r2SCAN+rVV10 gives Hf2 O6 Zr1 in P3̄m1, #164 an orientationally averaged effective hole mass (harmonic average) of 0.709 m_e.
PBEsol gives Al1 Ga5 P6 in P3m1, #156 (-0.5% uniaxial strain along [1-100]) an orientationally averaged effective hole mass (harmonic average) of 0.261 m_e.
PBE gives C1 Ge1 Sn1 Ta1 in Pmm2, #25 an electronic density of states near the Fermi level (within about 0.2 eV) of 0.547 states/eV per atom and a Fermi velocity averaged over the Fermi surface of 4.709 10⁵ m/s.
PBEsol gives Cd1 Cs1 O6 P3 in R3, #146 an elastic constant C13 of 21.67 GPa, an elastic constant C33 of 135.9 GPa, an elastic constant C44 of 21.44 GPa, a Poisson's ratio (Voigt–Reuss–Hill average) of 0.286, an aggregate compressional wave velocity V_P of 4.193 km s⁻¹ and a v_t (polycrystal) of 2.295 km s⁻¹.
PET-OMat-S+D3(BJ) (machine-learned potential) predicts that Bi1 Cl2 Cu1 S1 in Cmcm, #63 (-2% uniaxial strain along [100]) has an average volume per atom of 21 A^3/atom. When unstrained Bi1 Cl2 Cu1 S1 (Cmcm) is measured, the volume is 21.81 Å³/atom (diffraction).
MACE-MPA-0 (machine-learned potential) gives Cd1 Hg2 Mg2 Te5 in I4̄m2, #119 an elastic constant C44 of 17.60 GPa, a Poisson's ratio (Voigt–Reuss–Hill average) of 0.329, an aggregate compressional wave velocity V_P of 3.039 km s⁻¹, a v_t (polycrystal) of 1.534 km s⁻¹ and a Debye temperature from elastic wave velocities of 154.9 K.
PBEsol gives ordered Hf₀.₇₅Zr₀.₂₅N in C2/m, #12 (+2% uniaxial strain along [001]) an electronic density of states near the Fermi level (within about 0.2 eV) of 0.303 states/eV per atom, a total energy per atom referenced to zero strain of 5.015 meV per atom and a uniaxial stress (tension positive) of 7.030 GPa.
r2SCAN predicts that Sn4SSeTe2 in Pm (-0.8% biaxial strain in the (001) plane) has a perpendicular strain ε_⊥ along the (001) normal of 1.024 %.
GFN1-xTB (tight binding) predicts that ordered Sn₀.₂Si₀.₃Ge₀.₅ in C2, #5 has an average volume per atom of 25 A^3/atom.
PBEsol predicts that Ge3 Ni2 in P3̄m1, #164 has a lowest zone-center optical phonon frequency (negative if imaginary) of 73.70 cm⁻¹.
r2SCAN gives Cu2 K1 Se4 Ta1 in Ama2, #40 (+1% biaxial strain in the (010) plane) an a-axis length of 7.824 Å, a lattice parameter b of 18.98 Å, a lattice constant c of 5.734 Å, a ρ_calc of 5.172 g/cm³, a mean nearest-neighbour distance of 2.554 Å and a distance from potassium to the closest atom in its first coordination shell of 3.450 Å. Experimentally, Cu2 K1 Se4 Ta1 (Ama2) has a = 7.662, b = 18.829, c = 5.66 Å (diffraction, on the paper's own axes).
PET-OMAD-S (machine-learned potential) predicts that N1 Ti1 W1 in P4/nmm, #129 has a bulk modulus B_0 of 215 GPa.
PBEsol gives Co1 Ni1 Si6 W1 in I4mm, #107 (at 6 GPa) an a-axis length of 3.570 Å, a lattice constant c of 18.64 Å, a ρ_calc of 6.570 g/cm³, a mean nearest-neighbour distance of 2.297 Å and a mean distance between the tungsten site and the 8 closest atoms of 2.568 Å.
PBE gives CsBiF6 in R-3 (remark: without LO-TO splitting) an ω_max(Γ) of 511 cm⁻¹.
PBE+D3(BJ) gives Ga1 Sb1 Te3 in R3m, #160 a ρ_calc of 6.672 g/cm³, a mean nearest-neighbour distance of 2.901 Å, an a-axis length of 4.125 Å and a mean distance between the gallium site and the 6 closest atoms of 2.884 Å.
HSE06 gives Bi1 Hf2 Li1 O6 in P4/mmm, #123 (on the lattice of LiBiTi2O6) a calculated direct gap E_g,dir of 4.111 eV.